tetragonal ditantalum pentoxide (Ta₂O₅) (I4/mmm) | PBE | volume: 19.3 Å³ per atom [experiment: Ta2O5 (Pmmm): volume 12.73 Å³/atom (diffraction)]
1T-hafnium(IV) sulfide (P3̄m1), biaxially strained by -3% in the (0001) plane | LDA | theoretical smallest direct gap: 1.378 eV
trigonal Mo₂S₂SeTe (P3m1) | PBE+D3(BJ) | formation energy: -0.69 eV per atom
2H-tungsten(IV) selenide | HSE06 | theoretical band gap: 1.48 eV [experiment: band gap 1.2 eV (2H)]
BiSbSe₃, sheet | RPBE | ionization potential: 5.66 eV
YSc5N6 (Pmmm), -2% biaxial strain in the (001) plane | r2SCAN | theoretical band gap: 0.23 eV
Bi2GaInO6 (P-6m2) | PBEsol | theoretical band gap: 1.28 eV
hexagonal HSeY (P6̄m2), +1.5% (0001) biaxial strain, out-of-plane dimension fixed | revPBE | hole mass (harmonic mean over directions): 0.226 m_e | energy relative to the unstrained cell: 4.063 meV/atom | mean in-plane stress, positive in tension: 2.897 GPa